Calculations on rock-salt germanium selenide (#225) with optB88-vdW yield a volume of 24 Å3/atom. In experiments on GeSe (Pnma), the volume is 22.91 Å³/atom (diffraction).

With PET-OMat-S (machine-learned potential), we obtain for tungsten chromium oxide (WCrO6) (#123) (external pressure of 3 GPa) a volume of 13 Å3/atom.

Calculations on copper bismuth chloride (CuBiCl4) (#12) with PET-OMAD-S+D3(BJ) (machine-learned potential) yield a volume of 23 Å3/atom.

Calculations on GdAgSSe (#109) with SevenNet-l3i5 (machine-learned potential) yield a volume of 24 Å3/atom.

With DFT-r2SCAN, we obtain for breithauptite (nickel antimonide) (#194) (uniaxial [0001] strain of -2%) a volume of 17 Å3/atom. In experiments on unstrained NiSb (P63/mmc), the volume is 17.28 Å³/atom (diffraction).

With PET-OMat-S (machine-learned potential), we obtain for yttrium scandium nitride (YScN2) (#166) a volume of 13 Å3/atom.

With DFT-PBEsol, we obtain for pyrite-type HAlO2 a volume of 7 Å3/atom. As measured, HAlO2 (Pnma) has a volume of 7.38 Å³/atom (diffraction).

With DFT-PBE, we obtain for MoOSe (P213) a volume of 15 Å3/atom.

Calculations on tetragonal hafnium oxide (-2% isotropic strain within the (001) plane) with DFT-PBE yield a volume of 11 Å3/atom. In the lab, unstrained HfO2 (P21/c) shows a volume of 11.53 Å³/atom (diffraction).

Calculations on hafnium tin sulfide (HfSnS4) (#12) with PBE+D3(BJ) yield a volume of 22 Å3/atom.

With PET-OMat-S (machine-learned potential), we obtain for Na2FeO4 (Cmcm) (-0.8% biaxial strain in the (001) plane) a volume of 14 Å3/atom.

Calculations on 2H-tantalum disulfide (#194) (external pressure of 6 GPa) with PBE+D3(BJ) yield a volume of 17 Å3/atom. When TaS2 (P63/mmc) at ambient pressure is measured, the volume is 19.18 Å³/atom (diffraction).

With MACE-MPA-0 (machine-learned potential), we obtain for strontium tin titanium oxide (Sr3SnTi2O9) (#65) (+1.6% isotropic strain within the (001) plane) a volume of 13 Å3/atom.

With DFT-PBE, we obtain for tin lanthanum tantalum oxide (Sn2LaTaO6) (#12) a volume of 16 Å3/atom.

With DFT-PBE, we obtain for palladium cobalt silicide (PdCoSi2) (#26) a volume of 13 Å3/atom.

With DFT (LDA), we obtain for wurtzite cadmium selenide (uniaxial [11-20] strain of -1.5%) a volume of 27 Å3/atom. Experimentally, unstrained CdSe (P63mc) has a volume of 28.05 Å³/atom (diffraction).

Calculations on CuPt-ordered GaAlAs2 (R3m) (+2.4% uniaxial strain along [0001]) with GFN1-xTB (tight binding) yield a volume of 23 Å3/atom.

With PET-MAD-S 1.6 (machine-learned potential), we obtain for magnesium copper hafnium telluride (MgCu2HfTe4) (#82) a volume of 30 Å3/atom.

With DFT-r2SCAN, we obtain for intermetallic Li4Mg2PbSn (#166) (uniaxial [0001] strain of +1.5%) a volume of 19 Å3/atom.

Calculations on L12 FePd3 (Pm-3m) with DFT-PBEsol yield a volume of 14 Å3/atom.

Calculations on HZO (#7) with PET-OMat-S (machine-learned potential) yield a volume of 12 Å3/atom.

Calculations on scandium bismuth titanium oxide (ScBi2TiO6) (#146) with PET-OMat-S (machine-learned potential) yield a volume of 13 Å3/atom.

Calculations on Sn3S2Se4 (#12) (C2/m atomic arrangement with 56% mixed pairs) with PET-OMat-S+D3(BJ) (machine-learned potential) yield a volume of 25 Å3/atom.

With DFT-PBE, we obtain for barium tantalum titanium oxide (Ba3TaTi2O9) (#123) a volume of 13 Å3/atom.

Calculations on Mg2Cd3STe4 (Cm) (-0.8% uniaxial strain along [010]) with PET-MAD-S 1.6 (machine-learned potential) yield a volume of 32 Å3/atom.

With PET-MAD-S 1.6 (machine-learned potential), we obtain for GeSiCSn (Pmm2) (remark: doubtful: it relaxed to a cell whose proportions differ from the given one's by over 8%) a volume of 18 Å3/atom.

With DFT-r2SCAN, we obtain for In2B3As5 (#44) a volume of 19 Å3/atom.

Calculations on intermetallic Ni3Cu3Sn2 (#25) with DFT-PBEsol yield a volume of 13 Å3/atom.

Calculations on hafnium titanium silicide (Hf3Ti5Si8) (#6) with WC yield a volume of 16 Å3/atom.

Calculations on NiCo2SiGe (#156) with PET-MAD-S 1.6 (machine-learned potential) yield a volume of 12 Å3/atom.

With DFT (LDA), we obtain for GeSi3C3Sn (#6) (-1.6% isotropic strain within the (010) plane) a volume of 13 Å3/atom.

Calculations on yttrium scandium aluminum nitride (YSc4Al2N7) (#107) (-1.6% isotropic strain within the (100) plane) with DFT-PBE yield a volume of 11 Å3/atom.